Computed values

## hexagonal gallium monophosphide in P-6m2, hexagonal
DFT-LDA results
cell volume per atom: 21.6 A^3/atom
measured: GaP (F-43m): volume = 20.24 Å³/atom (diffraction)

## orthorhombic InGaPSb in Pmm2, orthorhombic
WC results
cell volume per atom: 27.4 A^3/atom

## rhombohedral sodium metatantalate in R3c, rhombohedral
BLYP results
cell volume per atom: 12.5 A^3/atom
measured: NaTaO3 (Pnma): volume = 12.54 Å³/atom (diffraction)

## LiGaCl4 in C2/m, -1.5% uniaxial strain along [010]
PBE+D3(BJ) results
cell volume per atom: 20.9 A^3/atom

## delafossite CuLaO2 in R-3m, rhombohedral
DFT (PBE) results
cell volume per atom: 18.5 A^3/atom
measured: volume = 18.10 Å³/atom (diffraction)

## Ti3PtSi4 in Pm, +0.75% biaxial strain in the (010) plane
DFT (PBE) results
cell volume per atom: 15.1 A^3/atom

## 4H-carborundum
r2SCAN meta-GGA results
cell volume per atom: 10.3 A^3/atom
measured: SiC (R3m): volume = 10.36 Å³/atom (diffraction)

## orthorhombic ReMo3S8 in Pmm2, orthorhombic, -0.8% isotropic strain within the (010) plane
r2SCAN+D3(BJ) results
cell volume per atom: 17.6 A^3/atom

## trigonal tantalum(IV) carbide in P3m1, trigonal
rVV10 results
cell volume per atom: 12.8 A^3/atom
measured: TaC (Fm-3m): volume = 11.04 Å³/atom (diffraction)

## orthorhombic PdLiKBr4 in Pmmm, orthorhombic
DFT-LDA results
cell volume per atom: 26.8 A^3/atom

## BaSrZr2O6 in P4/mmm
DFT (PBEsol) results
cell volume per atom: 14.4 A^3/atom

## cubic Ni3Cu in Pm-3m, cubic, pressurized to 8 GPa
MACE-MPA-0 (machine-learned potential) results
cell volume per atom: 10.7 A^3/atom

## HfTi2VO8 in Cm, -1.5% biaxial strain in the (001) plane
DFT (PBE) results
cell volume per atom: 12.5 A^3/atom

## monoclinic SnGeS2Te2 in Pm, monoclinic, pressurized to 4.5 GPa
r2SCAN+D3(BJ) results
cell volume per atom: 22.9 A^3/atom

## tetragonal TiZrS4 in P-4m2, tetragonal
SevenNet-l3i5 (machine-learned potential) results
cell volume per atom: 20.3 A^3/atom

## trigonal lithium calcium aluminium fluoride in P-31c, trigonal, -1% isotropic strain within the (0001) plane
PET-OMAD-S (machine-learned potential) results
cell volume per atom: 11.5 A^3/atom
measured: unstrained LiCaAlF6 (P-31c): volume = 11.63 Å³/atom (diffraction)

## SnPbSi6 in P-42m
SCAN results
cell volume per atom: 23.6 A^3/atom

## orthorhombic Pb3GeSn2 in Imm2, orthorhombic
SevenNet-0 (machine-learned potential) results
remark: doubtful: it relaxed to a cell whose proportions differ from the given one's by over 8%
cell volume per atom: 38.0 A^3/atom

## rhombohedral lithium metaniobate in R3c, rhombohedral, under uniaxial strain of -3% in the [1-100] direction
MACE-MPA-0+D3(BJ) (machine-learned potential) results
cell volume per atom: 10.7 A^3/atom
measured: unstrained LiNbO3 (R3c): volume = 10.55 Å³/atom (diffraction)

## monoclinic Ti3HfO8 in C2/m, monoclinic
GFN1-xTB (tight binding) results
cell volume per atom: 9.7 A^3/atom

## Zr2GeSiTe8 in Pmmm
PET-OMAD-S (machine-learned potential) results
cell volume per atom: 30.4 A^3/atom

## W4SSe6Te in Cm, -0.75% biaxial strain in the (100) plane
GFN1-xTB (tight binding) results
cell volume per atom: 18.4 A^3/atom

## tetragonal Zn3MgO4 in P-4m2, tetragonal, under uniaxial strain of +3% in the [110] direction
rigid-ion Morse (force field) results
cell volume per atom: 11.8 A^3/atom

## β-cobalt metal
rSCAN results
cell volume per atom: 10.8 A^3/atom
measured: volume = 11.13 Å³/atom (291 K, diffraction)